With r²SCAN, we obtain for Pt4Ge in I41/amd, tetragonal a volume per atom of 16.1 A^3/atom.
With r²SCAN, we obtain for cubic scandium fluoride a volume per atom of 16.4 A^3/atom. When it is measured, the volume is 16.15 Å³/atom (300 K, diffraction).
Calculations on WCu4O5 in Pma2, orthorhombic with r²SCAN yield a volume per atom of 13.0 A^3/atom.
With r2SCAN+rVV10, we obtain for HfSr2S4 in P21/c, monoclinic a volume per atom of 25.8 A^3/atom.
Calculations on CsTl2Fe3O6 in P21 with r2SCAN+rVV10 yield a volume per atom of 18.5 A^3/atom.
Calculations on Bi2Sn5Ag3 in Cmmm, orthorhombic with r2SCAN+rVV10 yield a volume per atom of 25.4 A^3/atom.
Calculations on ordered GaAs0.8P0.2 in R3m, rhombohedral with r2SCAN+rVV10 yield a volume per atom of 22.0 A^3/atom.
Calculations on NaNdF4 in P3 with r2SCAN0 yield a volume per atom of 13.0 A^3/atom.
Calculations on GaCo6Ge in Fm-3m, cubic with r²SCAN yield a volume per atom of 11.6 A^3/atom.
With r²SCAN, we obtain for Zr3CoS6 in Pc, monoclinic a volume per atom of 20.6 A^3/atom.
With r²SCAN, we obtain for Mg4Cu3Zn11 in P-1 a volume per atom of 14.8 A^3/atom.
With r2SCAN+U, we obtain for Fe32O35 in P1, triclinic a volume per atom of 10.5 A^3/atom.
With r²SCAN, we obtain for InGeO in Cmme, orthorhombic a volume per atom of 20.1 A^3/atom.
Calculations on MoZrO5 in P21/c, monoclinic with r2SCAN+rVV10 yield a volume per atom of 12.2 A^3/atom.
Calculations on TiNiGeO5 in P-1, triclinic with r2SCAN+U yield a volume per atom of 9.9 A^3/atom.
Calculations on Al2ZnNaN3 in C2/m, monoclinic with r²SCAN yield a volume per atom of 12.7 A^3/atom.
With r²SCAN, we obtain for RuFeMn2 in P4/mmm, tetragonal a volume per atom of 13.3 A^3/atom.
With r2SCAN+rVV10, we obtain for TaIrNiTe2 in Pnma, orthorhombic a volume per atom of 20.6 A^3/atom.
With HSE06, we obtain for AlGaCdS4 in I-4, tetragonal a volume per atom of 23.0 A^3/atom.
With PBEsol, we obtain for Ni9Sn in P4/mmm a volume per atom of 11.2 A^3/atom.
Calculations on InCr2BS6 in R-3 with r2SCAN+rVV10 yield a volume per atom of 18.2 A^3/atom.
With r2SCAN+rVV10, we obtain for OsLaSi in P4/nmm, tetragonal a volume per atom of 21.4 A^3/atom.
Calculations on FeMn3BaF11 in C2, monoclinic with r²SCAN yield a volume per atom of 14.4 A^3/atom.
With r²SCAN, we obtain for RhMn3H in Ama2, orthorhombic a volume per atom of 11.7 A^3/atom.